Computed values

When Sr2AlNbO6 (space group Fm-3m) (+1.6% uniaxial strain along [110]) is calculated with HSE06+BSE, the binding energy of the lowest direct exciton is 0.701 eV and the refractive index at 589 nm with excitons is 2.196.

When tetragonal CsAgCl2 is calculated with HSE06, the calculated band gap is 3.6 eV. In the lab, CsAgCl2 (Cmcm) shows an optical gap of 4.17 eV (powder, UV-vis spectrum).

We ran LDA on SiSeS (space group I212121) and found that its volume is 23 Å³ per atom.

We ran PET-OMat-S (machine-learned potential) on Co2HfGe2 (space group I4/mmm) and found that its bulk modulus is 165 GPa.

We ran r2SCAN on Cs4Ca2Te3S (space group Cm) (+3% [001]/[010] shear strain) (remark: without LO-TO splitting) and found that its top optical phonon is 278 cm⁻¹.

When potassium hexabromotellurate (K2TeBr6) (space group I4/m) (with the lattice vectors of Rb2TeBr6) is calculated with PBEsol, the calculated band gap is 2.1 eV. In the lab, unstrained K2TeBr6 (P21/c) shows an optical gap of 2.17 eV (optical).

We ran MACE-MPA-0 (machine-learned potential) on cubic Laves phase LaNi2 and found that its energy of formation is -0.3 eV per atom. As measured, LaNi2 (phase not stated) has a formation enthalpy of -59.9 kJ/mol, or -0.207 eV/atom.

We ran LDA on Ga5P3Se3 (space group Pmm2) and found that its hole mass (harmonic mean over directions) is 0.417 m_e.

We ran PBEsol on CrHfWN3 (space group P3m1) and found that its energy of formation is -0.8 eV per atom.

When Ga4AlP3As2 (space group R3m) (+3% biaxial strain in the (10-10) plane) is calculated with HSE06, the calculated band gap is 1.6 eV.

We ran r2SCAN+SOC on LaYSbTe (space group R3m) and found that its volume is 32 Å³ per atom.

When half-Heusler ZrPdGe (space group F-43m) is calculated with AM05, the hole mass (harmonic mean over directions) is 0.522 m_e, the shear modulus (Hill average) is 59.58 GPa, the Young's modulus (Hill average) is 157.1 GPa, the elastic constant C11 is 199.8 GPa and the elastic constant C12 is 115.9 GPa.